L10 FeNi (space group P4/mmm, no. 123), at 6 GPa; WC; net moment: 1.52 μB/atom; vs expt.: Fe0.5Ni0.5 (alloy, Fm-3m) at ambient pressure: saturation moment per atom = 1.69 μB (experimental value quoted from Swartzendruber et al.)
rhombohedral FePt (space group R-3m, no. 166); DFT (r2SCAN) (remark: not the ground state); net moment: 0.00 μB/atom; vs expt.: FePt (L1_0, P4/mmm): saturation moment per atom = 1.7 μB (approximate value, magnetometry)
tetragonal RuTiSr2O6 (space group P4/mmm, no. 123), +2.4% biaxial strain parallel to (001), zero out-of-plane strain; DFT (r2SCAN) (remark: doubtful); net moment: 0.20 μB/atom
monoclinic Mn3NiNaO8 (space group Cm, no. 8); DFT (r2SCAN); net moment: 0.77 μB/atom
tetragonal Al2NiTi (space group I4/mmm, no. 139); DFT (r2SCAN); net moment: 0.49 μB/atom
tetragonal Ti2FeLaO6 (space group I-42m, no. 121), at the lattice parameters of LaFeSc2O6; DFT (PBEsol); net moment: 0.32 μB/atom
SbVSe4 (space group P-6m2); DFT (LDA); net moment: 0.13 μB/atom
orthorhombic V3TaO8 (space group Cmmm, no. 65), +0.8% (100) biaxial strain; DFT (PBEsol); net moment: 0.33 μB/atom
tetragonal FeMnSr2O6 (space group P4/mmm, no. 123); DFT (LDA); net moment: 0.62 μB/atom
hexagonal CoV5As3 (space group P6_3/mcm, no. 193); DFT (PBE); net moment: 0.00 μB/atom
PtVSi (space group F-43m); DFT (PBE); net moment: 0.56 μB/atom
CaCu5-type LaNi5 (space group P6/mmm), +1.6% biaxial strain in the (0001) plane, other dimensions held; WC; net moment: 0.20 μB/atom